DFT results

Crystal  Symmetry  Case  Method  Remark  Result  experiment
GaSb₄As₅  Cm, monoclinic  -  HISS  -  calculated smallest direct gap 1.756 eV; directionally averaged hole effective mass (harmonic mean) 0.656 mₑ  -
Mg₃HgSe₄  P4̄3m, cubic  -  MS2  -  calculated smallest direct gap 1.831 eV  -
Sc₂Si₄O₁₁  P1̄, triclinic  -  LDA  -  calculated smallest direct gap 4.091 eV  -
BiSbAlS₄Br  Cm, monoclinic  ε_biax = -1.6% in the (001) plane  mTASK  -  calculated smallest direct gap 2.738 eV  -
BeO  P42/mnm  -1% uniaxial strain along [001]  r²SCAN  -  calculated smallest direct gap 8.129 eV  unstrained BeO (P63mc): band gap = 10.5 eV
rubidium hydrosulfide (RbHS)  Cmcm, orthorhombic  ε_biax = -2% in the (001) plane  HSE06  -  calculated smallest direct gap 4.190 eV  -
BiSeO  I4/mmm, tetragonal  -  HSE06  doubtful  calculated smallest direct gap 1.371 eV; directionally averaged hole effective mass (harmonic mean) 0.584 mₑ  -
Sr₂SnF₈  C2/m, monoclinic  -  PBEsol  -  calculated smallest direct gap 4.556 eV  -
CaCu₂SiSe₄  I4̄2m, tetragonal  -  HSEsol  -  calculated smallest direct gap 2.493 eV; directionally averaged hole effective mass (harmonic mean) 0.625 mₑ; Hill shear modulus 13.29 GPa; polycrystalline Young's modulus (Hill) 36.88 GPa; single-crystal elastic constant C11 93.53 GPa; single-crystal elastic constant C12 63.59 GPa  -
LuBiO₃  R3̄, rhombohedral  2 GPa  r2SCANh  -  calculated smallest direct gap 3.634 eV  -
Li₂InGaO₄  I4̄, tetragonal  3 GPa  PBEsol  -  calculated smallest direct gap 2.306 eV  -
Ba2Sc2O5  P4/mmm  at 3 GPa  DD-PBE0  -  calculated smallest direct gap 3.633 eV  -
BaCaAsBr  R-3m  -  PBEsol  -  calculated smallest direct gap 2.067 eV  -
Ge₅S₄Se  I4/mmm, tetragonal  -  HSE06  -  calculated smallest direct gap 0.229 eV  -
MgCd₄S₅  I4̄m2, tetragonal  -  N12-SX  -  calculated smallest direct gap 2.583 eV  -
MgHg₃SSe₂Te  Cm, monoclinic  ε_biax = +1.2% in the (100) plane  PBEsol+D3(BJ)  doubtful: the gap is so narrow that the bands may be crossed or inverted  calculated smallest direct gap 0.085 eV  -
LuInV2O8  I-4m2  -  HISS  -  calculated smallest direct gap 5.214 eV  -
CaCu₂O₄  I4₁/a, tetragonal  -  HSE06  -  calculated smallest direct gap 2.311 eV  -
zinc-blende aluminum nitride  -  6 GPa  LDA  -  calculated smallest direct gap 4.557 eV  AlN (F-43m): smallest direct gap = 5.93 eV (film, spectroscopic ellipsometry)
rhombohedral indium monoselenide  -  6 GPa  LDA  -  calculated smallest direct gap 0.463 eV  InSe (rhombohedral, R3m) at ambient pressure: smallest direct gap = 1.35 eV
GaAl₄PSb₄  R3m, rhombohedral  ε_biax = +2% in the (0001) plane  HSEsol  -  calculated smallest direct gap 0.656 eV  -
Sc₂S₂Se  Immm, orthorhombic  -  HSE06  -  calculated smallest direct gap 2.596 eV  -
YAlF6  Fm-3m  +1.5% biaxial strain in the (001) plane  HISS  -  calculated smallest direct gap 10.53 eV; ΔE vs. the undeformed cell 5.757 meV atom⁻¹; average in-plane stress (σ_xx + σ_yy)/2 (tensile > 0) 3.786 GPa  -
Ba₃Zn₃AsP₂H₃  R3, rhombohedral  -  HSE06  -  calculated smallest direct gap 2.364 eV  -
ilmenite-type lithium niobate  -  -  DD-r2SCANH  -  calculated smallest direct gap 6.510 eV  LiNbO3 (R3c): smallest direct gap = 4.0 eV (single crystal, 298 K, direct transition)
germanium disulfide (GeS₂)  Ibam, orthorhombic  in the unit cell of SiS₂  r2SCAN+rVV10  -  calculated smallest direct gap 2.311 eV  -
Al₂AsBi  C222, orthorhombic  in the unit cell of Al₂AsSb  TPSSh  -  calculated smallest direct gap 1.283 eV  -
Li₂CaZnSb₂  P4̄m2, tetragonal  -  HSE06  -  calculated smallest direct gap 1.211 eV  -
Rb₂BaSrSb₂  P4̄m2, tetragonal  -  PBEsol  -  calculated smallest direct gap 1.002 eV  -
Li₂InGaSe₄  I4̄, tetragonal  +3% [001] uniaxial strain, lateral dimensions fixed  DD-r2SCANH  -  calculated smallest direct gap 3.350 eV  -
Bi₂OS₂  Ibam, orthorhombic  -  HSE06  -  calculated smallest direct gap 2.283 eV  Bi2OS2 (P4/nmm): optical gap = 0.99 eV (from a Tauc plot that assumes a direct transition, at an unstated temperature, by diffuse reflectance, on a powder)
Cs₅AuO₂S  P4/mmm, tetragonal  -  GW (G₀W₀@HSE06)  -  calculated smallest direct gap 2.562 eV  -